{"compound": "AlN", "space_group": "F-43m", "system": "-3% uniaxial strain along [110]", "experiment": "unstrained AlN (P63mc): volume = 10.43 Å³/atom (diffraction)", "method": "DFT (PBEsol)", "V/N [Å³/atom]": 10.3}
{"compound": "Ti10AlGa", "space_group": "#12", "method": "PET-OMat-S (machine-learned potential)", "Hill-averaged shear modulus GH [GPa]": 37.27, "Hill Young's modulus EH [GPa]": 99.94, "maximum phonon frequency at Γ (simulation cell) [1/cm]": 288.8, "alloy formation enthalpy from the Cmmm parent compounds Ti5Al and Ti5Ga [meV/atom]": 0.564, "Poisson's ratio from the Hill-averaged bulk and shear moduli": 0.341, "aggregate compressional wave velocity VP [km/s]": 5.714}
{"compound": "InNbO3", "space_group": "#160", "method": "DFT (r2SCAN)", "lowest ω_opt(Γ) (< 0 if imaginary) [1/cm]": 85.74}
{"compound": "TaPt2Ag", "space_group": "#139", "method": "PET-OMat-S (machine-learned potential)", "lowest ω_opt(Γ) (< 0 if imaginary) [1/cm]": 114.0}
{"compound": "HfZr2C2", "space_group": "#166", "method": "DFT (PBEsol)", "ΔEf [eV per atom]": -0.82}
{"compound": "Ag4Pb2S2Te3Se", "space_group": "#1", "system": "on the lattice of Ag4Sn2S2Te3Se", "method": "DFT (PBEsol)", "remark": "without LO-TO splitting", "highest optical phonon frequency at Γ [1/cm]": 263}
{"compound": "Li4CuNBrCl", "space_group": "#44", "system": "-1% biaxial strain in the (010) plane", "method": "DFT (PBEsol)", "lowest ω_opt(Γ) (< 0 if imaginary) [1/cm]": 88.18}
{"compound": "Ta2V2CN3", "space_group": "#25", "method": "HSE12s", "calculated band gap Eg [eV]": 0.00}
{"compound": "barium hexafluoronickelate(IV)", "space_group": "#166", "system": "+2% uniaxial strain along [1-100], other dimensions held", "method": "vdW-DF3-opt2", "strain energy Es [meV/atom]": 1.471, "tension-positive uniaxial stress [GPa]": 1.655}
{"compound": "ScHf2Cu3", "space_group": "#123", "system": "on the lattice of ScHf2Rh3", "method": "DFT (r2SCAN)", "mean nearest-neighbour distance [Å]": 2.793, "mean distance between the copper site and the 14 closest atoms [Å]": 2.997}
{"compound": "TaPd", "space_group": "#129", "method": "hybrid DFT (HSE06)", "ΔEf [eV per atom]": -0.50}
{"compound": "Sb4AlNAs4", "space_group": "#82", "method": "rSCAN", "density of states within about 0.2 eV of the Fermi energy [states/eV per atom]": 0.077}